{"formula": "α-quartz SiO₂", "sg": "P3₂21", "case": "(0001) biaxial strain, ε = -0.5%", "xc": "r²SCAN", "a [Å]": 4.900, "lattice parameter c [Å]": 5.430, "calculated density [g/cm^3]": 2.651, "mean nearest-neighbour (NN) spacing [Å]": 1.612, "shortest O–neighbor distance in the first coordination shell [Å]": 1.612, "maximum first-shell O–neighbour separation r_max [Å]": 1.617, "lab value": "unstrained SiO2 (alpha-quartz, P3121): a = 4.913, c = 5.405 Å (powder XRD); unstrained SiO2 (β-quartz (low-temperature, trigonal), P3121): density 2.65 g/cm³ (298 K)"}
{"formula": "LuNaO₂", "sg": "R3̄m", "case": "at p = 1.5 GPa", "xc": "r²SCAN", "a [Å]": 3.382, "lattice parameter c [Å]": 19.22, "calculated density [g/cm^3]": 6.016, "mean nearest-neighbour (NN) spacing [Å]": 2.138, "mean distance d_avg of the 2 nearest atoms from the Na site [Å]": 2.103, "lab value": "LuNaO2 (R-3m) at ambient pressure: a = 3.334, c = 16.549 Å (powder XRD)"}
{"formula": "ordered Ge₀.₆₂₅Si₀.₃₇₅", "sg": "Cm", "case": "(001) biaxial strain, ε = +1%", "xc": "r²SCAN", "a [Å]": 14.80, "lattice constant b [Å]": 3.968, "lattice parameter c [Å]": 6.790, "calculated density [g/cm^3]": 4.226, "mean nearest-neighbour (NN) spacing [Å]": 2.402, "shortest Si–neighbor distance in the first coordination shell [Å]": 2.388}
{"formula": "AgTlTe", "sg": "Pnma", "xc": "r²SCAN", "a [Å]": 8.782, "lattice constant b [Å]": 4.912, "lattice parameter c [Å]": 7.930, "calculated density [g/cm^3]": 8.540, "mean nearest-neighbour (NN) spacing [Å]": 2.999, "lab value": "a = 8.754, b = 4.854, c = 7.75 Å (diffraction, on the paper's own axes)"}
{"formula": "pyrochlore In₂Mn₂O₇", "case": "FM ordering", "xc": "GGA-PBEsol", "a [Å]": 9.713, "calculated density [g/cm^3]": 6.546, "mean nearest-neighbour (NN) spacing [Å]": 1.943, "lab value": "In2Mn2O7 (Fd-3m): a = 9.708 Å"}
{"formula": "Ga₂Se₃", "sg": "R3̄c", "case": "at p = 1 GPa", "xc": "GGA-PBEsol", "a [Å]": 6.458, "lattice parameter c [Å]": 17.44, "calculated density [g/cm^3]": 5.954, "mean nearest-neighbour (NN) spacing [Å]": 2.515, "shortest Ga–neighbor distance in the first coordination shell [Å]": 2.515, "maximum first-shell Ga–neighbour separation r_max [Å]": 2.658}
{"formula": "CrFe₁₁Si₄", "sg": "R3̄m", "xc": "GGA-PBE", "a [Å]": 3.953, "lattice parameter c [Å]": 38.70}
{"formula": "ordered MgS₀.₂₅Se₀.₇₅", "sg": "Pm", "xc": "GGA-PBEsol", "a [Å]": 6.688, "lattice constant b [Å]": 4.168, "lattice parameter c [Å]": 7.226, "calculated density [g/cm^3]": 3.018, "mean nearest-neighbour (NN) spacing [Å]": 2.509}